With PBE, we obtain for SrCd2P2 (P-3m1) a formation energy per atom of -0.6 eV/atom.

With PBE+D3(BJ), we obtain for zinc-blende indium monophosphide ((001)-plane biaxial strain: +1.5%) (remark: without LO-TO splitting) a highest Γ-point phonon frequency of 292 cm^-1. Measurements on unstrained InP (zinc blende, F-43m) find a highest zone-centre phonon of 302 cm⁻¹ (confocal micro-Raman).

Calculations on GdNi9Ge2 (I41/amd) with PBE+U yield a net magnetic moment μ of 0.6 μB per atom.

Calculations on Li2TiMoO6 (R3) with PBE (remark: doubtful) yield an electron band mass of 1.68 m0.

With PBE, we obtain for PtNiGe2 (Pmn21) a DOS near E_F (about ±0.2 eV) of 0.331 states/eV per atom.

Calculations on t-tellurium (+2% uniaxial deformation along [1-100], cell otherwise fixed) with PBE+D3(BJ) yield an average nearest-neighbour interatomic distance of 2.924 Å, a shortest Te–neighbor distance in the first coordination shell of 2.921 Å and a longest Te–neighbour distance in the first coordination sphere of 2.928 Å.

With PBE, we obtain for MnZnTe2 (R-3m) a DOS near E_F (about ±0.2 eV) of 0.484 states/eV per atom, an avg. Fermi velocity v_F of 4.588 10⁵ m/s, a spin polarisation near the Fermi level of 14.57 %, a shear modulus (VRH average) of 21.12 GPa, a Young's modulus E in the Hill approximation of 55.50 GPa and an elastic stiffness coefficient c11 of 77.34 GPa.

Calculations on a 2D form of CoPS3 (cobalt thiophosphate) with PBEsol yield a maximum spin magnetic moment on a single atom of 0.130 Bohr magnetons.

With PBE, we obtain for TaVO5 (I4mm) (lattice parameters set to TaNbO5 values) an average nearest-neighbour interatomic distance of 1.880 Å and an average distance from the V site to its 5 nearest neighbors of 1.872 Å.

With LDA, we obtain for In3Al3PAs5 (P3m1) an orientationally averaged effective hole mass (harmonic average) of 0.155 m0.

Calculations on Pb4CI4 (I4/mmm) with PBEsol yield a DOS near E_F (about ±0.2 eV) of 0.286 states/eV per atom.

With GW (G0W0@PBE), we obtain for rock-salt SrTe (Fm-3m) (+1% uniaxial strain along [111]) a calculated lowest direct bandgap of 3.661 eV. In experiments on unstrained SrTe (Fm-3m), the smallest direct gap is 3.6 eV (optical spectroscopy).

Calculations on BaSr2Nb3O9 (P4/mmm) with PBEsol yield a volume per atom of 13 Å3/atom.

With PET-OMAD-S+D3(BJ) (machine-learned potential), we obtain for Al2NP (P3m1) (pressurized to 15 GPa) a lowest zone-centre optic mode frequency (negative when imaginary) of -65.07 cm^-1.

Calculations on a 2D form of FeCoO4 with LDA yield a DOS near E_F (about ±0.2 eV) of 0.683 states/eV per atom, a spin polarisation near the Fermi level of -74.78 % and a maximum spin magnetic moment on a single atom of 1.918 Bohr magnetons.

Calculations on t-zirconium(IV) oxide with r2SCAN yield a volumetric mass density of 6.036 g/cm³, an average nearest-neighbour interatomic distance of 2.074 Å, a unit-cell edge length a of 3.601 Å and an average distance from the Zr site to its 4 nearest neighbors of 2.074 Å. When it is measured, the density is 6.04 g/cm³ (tetragonal, ceramic) and a = 3.596, c = 5.177 Å (diffraction).